| compound | symmetry | case | functional | remark | result | experiment |
|---|---|---|---|---|---|---|
| SnSiO4 | C2221 | - | GGA-PBE | - | lowest optical phonon at the zone centre (negative if imaginary) 54.02 cm⁻¹ | - |
| TiPtSi₂ | Pmn2₁, #31 | - | GGA-PBEsol | doubtful: it includes the strain energy of another functional's geometry | formation energy -0.63 eV per atom | - |
| Sb₄SeSTe₄ | Pm, #6 | - | r²SCAN | - | volume 32.6 Å³ per atom | - |
| Ga₂Al₃As₄Sb | R3m, #160 | Si_Al defect (site 1 of 3), 1-in-12 replacement | PET-MAD-S 1.6 (machine-learned potential) | - | substitution energy 1.40 eV | - |
| CdSiBi₂ | I-42d, #122 | (110) facet, t_film = 6.9 Å | GGA-PBE | doubtful: it includes the strain energy of another functional's geometry | surface energy 0.34 J/m² | - |
| TaMoCo₄ | F-43m, #216 | - | r²SCAN | - | density of states within about 0.4 eV of the Fermi level 1.537 states/eV per atom | - |
| InTaO₄ | Cmc2₁, #36 | - | MACE-MPA-0 (machine-learned potential) | doubtful: it relaxed to a cell whose proportions differ from the given one's by over 8% | volume 13.7 Å³ per atom | InTaO4 (P2/c): volume = 11.98 Å³/atom (diffraction) |
| TiSi | Cmmm, #65 | (100) facet, t_film = 7.3 Å | PET-OMAD-S (machine-learned potential) | - | surface energy 1.64 J/m² | - |
| GaAl2N3 | Imm2 | (010) surface, 14.1 Å film | BLYP | - | ionization potential 5.38 eV | - |
| HfZr₃Ni₇Ge₆ | R-3m, #166 | - | r²SCAN | - | density of states within about 0.4 eV of the Fermi level 0.743 states/eV per atom | - |
| ordered InSb₀.₂₅As₀.₇₅ | P-43m, #215 | - | GGA-PBE | doubtful: the k-mesh, or the interpolation on it, may be too coarse | shear modulus (Hill average) 17.10 GPa; Young's modulus (Hill average) 45.56 GPa; Poisson's ratio (Hill average) 0.332; Vickers hardness (empirical estimate) 2.582 GPa; longitudinal speed of sound in a polycrystal 3.569 km/s; transverse speed of sound in a polycrystal 1.789 km/s | - |
| scacchite (MnCl₂) | R-3m, #166 | 2D sheet, number of layers: 3 | LDA | not the ground state | calculated band gap 1.19 eV | - |